Calculated properties

| formula | symmetry | case | functional | remark | result | measured |
|---|---|---|---|---|---|---|
| monoclinic CoC2N2S2 | C2/m | at 2 GPa | r2SCAN+rVV10+SOC | - | largest single-site spin moment (m_max) 2.517 Bohr magnetons; largest orbital moment magnitude on any atom 0.082 Bohr magnetons | CoC2N2S2 (C2/m): ordered moment = 3.02 μB (for Co, at 1.5 K, by neutron diffraction, on a powder) |
| rhombohedral CrSiTe3 | R-3 | +0.8% uniaxial strain along [1-100] | MS1 | - | largest single-site spin moment (m_max) 3.135 Bohr magnetons | unstrained CrSiTe3 (rhombohedral van der Waals layered, R-3): ordered moment = 2.8 μB (single crystal, for Cr, 2 K, isothermal magnetization) |
| rhombohedral CeNaS2 | R-3m | - | hybrid DFT (HSE06) | - | largest single-site spin moment (m_max) 0.983 Bohr magnetons | - |
| Ba2SrRuO6 | I4/m | -1.5% biaxial strain in the (001) plane, other dimensions held | hybrid DFT (HSE06) | not the ground state | largest single-site spin moment (m_max) 1.163 Bohr magnetons; energy relative to the unstrained structure 5.667 meV per atom; average in-plane stress (tensile positive) -4.070 GPa | - |
| trigonal ZnCoPb2O2Se2 | P3m1 | - | optB88-vdW+U | not the ground state | largest single-site spin moment (m_max) 2.549 Bohr magnetons | - |
| KTiF2Cl2 | P4/mmm | - | N12-SX | - | largest single-site spin moment (m_max) 0.894 Bohr magnetons | - |
| monoclinic InCrLi2O4 | C2/m | - | optB86b-vdW+U | - | largest single-site spin moment (m_max) 2.891 Bohr magnetons | - |
| MnAl2S2Se2 | P1 | - | DFT (r2SCAN) | - | largest single-site spin moment (m_max) 4.386 Bohr magnetons | - |
| K2VI3F | Immm | - | MS1 | - | largest single-site spin moment (m_max) 2.673 Bohr magnetons | - |
| orthorhombic SnNiAg2S4 | Fmm2 | - | hybrid DFT (HSE06) | - | largest single-site spin moment (m_max) 1.617 Bohr magnetons | - |
| corundum-type V2O3 | - | -1.2% biaxial strain in the (10-10) plane | hybrid DFT (HSE06) | - | largest single-site spin moment (m_max) 1.659 Bohr magnetons; energy relative to the unstrained structure 3.070 meV per atom; average in-plane stress (tensile positive) -4.036 GPa | unstrained V2O3 (R-3c): ordered moment = 1.2 μB (for V) |
| MnPtO4 | P-1 | - | PBE0 | - | largest single-site spin moment (m_max) 3.130 Bohr magnetons | - |
| Sr2Fe3O5 | Cmmm | - | hybrid DFT (HSE06) | - | largest single-site spin moment (m_max) 3.571 Bohr magnetons | - |
| rhombohedral CrZnF6 | R-3 | - | hybrid DFT (HSE06) | - | largest single-site spin moment (m_max) 1.735 Bohr magnetons | - |
| cubic AgNi7 | Fm-3m | - | DFT-PBEsol | - | largest single-site spin moment (m_max) 0.641 Bohr magnetons; Poisson's ratio from the Hill-averaged bulk and shear moduli 0.314; v_L (polycrystal) 5.825 km s⁻¹; shear sound speed (polycrystalline) 3.035 km s⁻¹; Debye temperature from elastic constants 452.2 K | - |
| tetragonal VRb2F4 | I4/mmm | - | HISS | - | largest single-site spin moment (m_max) 2.458 Bohr magnetons | - |
| monoclinic Gd2Si2O7 | C2/m | at 20 GPa | PBEsol+SOC | - | largest single-site spin moment (m_max) 6.733 Bohr magnetons; largest orbital moment magnitude on any atom 0.016 Bohr magnetons | - |
| monoclinic Mn4BeSe2Te3 | Cm | on the lattice of BeCd4Se2Te3 | DFT-PBEsol | - | largest single-site spin moment (m_max) 4.480 Bohr magnetons | - |
| rhombohedral ZnMn3S2Te2 | R3m | on the lattice of Cd3ZnS2Te2 | DFT (r2SCAN) | - | largest single-site spin moment (m_max) 4.601 Bohr magnetons | - |
| orthorhombic TiSc2Se4 | Cmmm | on the lattice of Sc2HfSe4 | HISS | - | largest single-site spin moment (m_max) 1.210 Bohr magnetons | - |
| 2H-VTe2 | - | on the lattice of MoTe2 | r2SCAN+rVV10 | - | largest single-site spin moment (m_max) 1.217 Bohr magnetons | - |
| AcCuSeO6 | P312 | on the lattice of AcCuTeO6 | hybrid DFT (HSE06) | doubtful: two programs disagree under PBEsol | largest single-site spin moment (m_max) 1.048 Bohr magnetons | - |
| orthorhombic TbSBr | Pmmn | - | hybrid DFT (HSE06) | not the ground state | largest single-site spin moment (m_max) 5.990 Bohr magnetons | - |
| cubic ordered Ni2Sn0.5Si0.5O4 | F-43m | at 4 GPa | DD-r2SCANH | - | largest single-site spin moment (m_max) 1.709 Bohr magnetons | - |